Within DFT-PBEsol, rock-salt BaS (Fm-3m) (at 1.5 GPa) is found to have an a-axis length of 6.279 Å, a mass per unit volume of 4.544 g/cc, an average nearest-neighbor distance of 3.140 Å, a shortest S–neighbor distance in the first coordination shell of 3.140 Å, a longest S–neighbour distance in the first coordination sphere of 3.140 Å and a volume change of -2.953 %. Measurements on BaS (cubic, Fm-3m) at ambient pressure find a density of 4.25 g/cm³ (298 K). Measurements on BaS (rock salt, Fm-3m) at ambient pressure find a = 6.39 Å.
Within DFT-PBEsol, face-centered cubic titanium is found to have a N(E) within ~0.4 eV of EF of 1.616 states/eV per atom and an ω_max(Γ) of the simulation cell of 236.3 cm⁻¹.
CuNiCoMo (I-4m2) was studied in DFT-PBE (remark: doubtful: it includes the strain energy of another functional's geometry), where its ΔHf equals 0.12 eV atom⁻¹.
Within DFT-PBEsol, orthorhombic OsB2 (Pmmn) (+1.2% biaxial strain in the (010) plane) is found to have a mean atomic volume of 9.2 Å3/atom. In the lab, unstrained OsB2 (Pmmn) shows a volume of 9.18 Å³/atom (diffraction).